First-principles data

PET-OMat-S (machine-learned potential) gives rhombohedral Pd$_2$ZrSrSb$_2$ (space group R3m, rhombohedral) an average volume per atom of 25.0 Å3/atom. B3LYP predicts that trigonal AlScYN$_3$ (space group P3m1, trigonal) (using the YScGaN$_3$ cell parameters) has a calculated band-gap energy of 1.95 eV. GW (G0W0 from PBE) predicts that anatase-type SnO$_2$ (space group I4$_1$/amd, tetragonal) has a calculated band-gap energy of 3.13 eV. When SnO2 (P42/mnm) is measured, the band gap is 3.7 eV (n-type). DFT-PBEsol gives tetragonal CuZrSi$_2$ (space group P4/nmm, tetragonal) (biaxial ε$_∥$ = -2%, (001) plane) a calculated band-gap energy of 0.00 eV. PET-OMat-S (machine-learned potential) gives tetragonal Ni$_6$CoMn (space group P4/mmm, tetragonal) ([110] axis strained uniaxially by -2%) a ΔE vs. the undeformed cell of 3.664 meV per atom and an axial stress under uniaxial loading (tensile positive) of -5.520 GPa. HSE06@PBE gives a 2D slab of GeBiSbSe$_4$ a calculated E$_g$ (direct) of 0.841 eV. HSE06@PBE gives monoclinic LiNaC$_2$ (space group C2/c, monoclinic) a calculated band-gap energy of 4.69 eV. hybrid DFT (HSE06) predicts that orthorhombic Au$_2$CsCl$_3$ (space group Cmcm, orthorhombic) has a calculated band-gap energy of 3.18 eV. DFT-PBEsol predicts that orthorhombic InV$_2$Nb (space group Ama2, orthorhombic) (biaxial ε$_∥$ = +0.75%, (001) plane) has a mean density of states in a window of roughly ±0.2 eV centred on E$_F$ of 1.366 states/eV per atom. PET-OMAD-S (machine-learned potential) gives tetragonal Ti$_2$LaKO$_6$ (space group P4/mmm, tetragonal) (biaxial ε$_∥$ = -2%, (001) plane) an average volume per atom of 11.7 Å3/atom. DFT-PBEsol gives tetragonal GaLiCs$_2$Br$_6$ (space group P4/mmm, tetragonal) a calculated band-gap energy of 0.00 eV. AM05 predicts that monoclinic SnGe$_3$Te$_4$ (space group Cm, monoclinic) has a calculated E$_g$ (direct) of 0.349 eV. hybrid DFT (HSE06) gives CrBr3 (space group R-3) a magnetic moment of 0.75 Bohr magnetons per atom. In the lab, it shows a saturation moment per atom of 0.7725 μB (SQUID magnetometry). DFT-PBE predicts that CuAu-type InMg (biaxial ε$_∥$ = +2%, (110) plane) has a mean density of states in a window of roughly ±0.2 eV centred on E$_F$ of 0.431 states/eV per atom, a mean Fermi velocity ⟨v$_F$⟩ of 12.36 10⁵ m/s, a ΔE vs. the undeformed cell of 4.583 meV per atom and a mean in-plane stress (negative in compression) of 1.540 GPa. MS2 gives NiCuAl (space group P3m1) (+3.6% biaxial strain in the (10-10) plane) (remark: doubtful: it includes the strain energy of another functional's geometry) a ΔE vs. the undeformed cell of 21.34 meV per atom. DFT (r2SCAN) predicts that K3CaNi2F9 (space group P4/mmm) has a calculated k-mesh bandgap (can be wider than the actual bandgap, values under 0.1 eV given as 0) of 2.60 eV.